First-principles data

Formula & Symmetry & Case & Functional & Remark & Result & experiment \\
\hline
Sn2CSi & R3m & +1% biaxial strain in the (0001) plane & DFT (r2SCAN) & - & computed band gap E$_g$ 0.0 eV & - \\
orthorhombic BiSbO$_4$ & Cmmm, no. 65 & +2.4% [001] uniaxial strain, lateral dimensions fixed & DFT (PBE) & - & static dielectric constant 27 & unstrained BiSbO4 (C2/c): static permittivity 20.1 (powder, dielectric measurement at 1 MHz) \\
tetragonal MnFe & P4/mmm, no. 123 & - & DFT (LDA) & doubtful & average volume per atom 10 Å³ per atom & - \\
cubic Cr$_3$GaP & Pm-3m, no. 221 & - & DFT (PBEsol) & - & mass density 5.650 g cm⁻³; mean NN distance 2.288 Å; a-axis length 4.225 Å; mean P-site bond distance (CN = 6) 2.113 Å & - \\
monoclinic Co$_3$NiCu$_2$ & Cm, no. 8 & uniaxial [010] strain of +2% & DFT (PBE) & - & D(E) averaged from about 0.2 eV below to about 0.2 eV above E$_F$ 1.003 states/eV per atom; spin polarization P close to the Fermi level -65.98 %; largest atomic spin magnetic moment 1.686 μ_B; E(ε) − E(0) 2.519 meV/atom; stress along the uniaxial loading direction (positive for tension) 3.720 GPa & - \\
orthorhombic BaSrHfTiO$_6$ & Pmmm, no. 47 & - & PBE+U & - & computed direct band gap 2.699 eV & - \\
cuprite Cu$_2$O & - & (110) biaxial strain, ε$_∥$ = +2.4%, ε$_⊥$ = 0 & PET-MAD-S 1.6 (machine-learned potential) & - & E(ε) − E(0) 11.39 meV/atom; average in-plane normal stress (+ tensile, − compressive) 5.683 GPa & - \\
Sn2Pt2S4Te3Se & - & sheet, +4.5% uniaxial strain along a shortest lattice vector & DFT (PBEsol) & - & a-axis length 7.501 Å; cell length b 13.31 Å; mean NN distance 2.525 Å; geometric thickness (center to center of the outermost atoms) 3.521 Å; min. Te–1NN distance 2.662 Å; longest Te bond length in the first coordination shell 2.921 Å & - \\
Hf2Te3S3 & - & sheet, +1% biaxial strain in its plane & DFT (PBEsol) & - & work function 4.7 eV & - \\
rhombohedral CoZnAsBr & R3m, no. 160 & - & DFT (PBEsol) & - & a-axis length 3.498 Å; c-axis lattice parameter 22.11 Å; mass density 5.936 g cm⁻³; mean NN distance 2.313 Å; min. Br–1NN distance 2.374 Å; longest Br bond length in the first coordination shell 2.593 Å & - \\
monoclinic GePSe$_3$ & P2$_1$/c, no. 14 & - & PET-OMAD-S (machine-learned potential) & without LO-TO splitting & highest-frequency Γ mode without LO–TO splitting 465 cm-1 & - \\
hexagonal Na$_2$Nb$_3$S$_6$Te & P-62m, no. 189 & - & PET-OMAD-S (machine-learned potential) & without LO-TO splitting & highest-frequency Γ mode without LO–TO splitting 420 cm-1 & - \\